Simulation summary

Ni3Cl5Br [Cm] by PBEsol → max. atomic spin moment m_s 1.456 μ_B
Cu2Al3 [R-3m], (10-11) surface, 9.8 Å film by PBE → average nearest-neighbor distance ⟨d_NN⟩ 2.525 Å, film thickness measured between the outermost atomic centers 8.452 Å, minimum interatomic distance 2.455 Å
TlGaTe2 [I4/mcm] by PBE0 → theoretical band gap E_g 1.68 eV [experiment: band gap = 0.84 eV (thermal gap from electrical transport)]
CaPtO3 [Cmcm], neutral O vacancy (4-fold site), 30-atom cell, from the pure elements by vdW-DF-cx (remark: doubtful: it includes the strain energy of another functional's geometry) → formation energy E_f 3.22 eV
AlSb [F-43m], (110) slab, film 8.7 angstroms in thickness by r²SCAN → ionization potential (IP) 5.12 eV [experiment: ionisation energy = 5.15 eV (single crystal, (110) face, photoelectric threshold)]
InW3 [Fm-3m] by PBE → theoretical band gap E_g 0.00 eV
hcp Al [P63/mmc], Cd substitutional, 1-in-48 replacement by PBE+D3(BJ) (remark: doubtful: it includes the strain energy of another functional's geometry) → substitutional energy 0.89 eV
HfSiO4 [F-43m] by PBE → ΔE_f -3.09 eV atom⁻¹ [experiment: HfSiO4 (hafnon (zircon structure), I41/amd): formation enthalpy = -2050.6 kJ/mol (298 K, drop solution calorimetry)]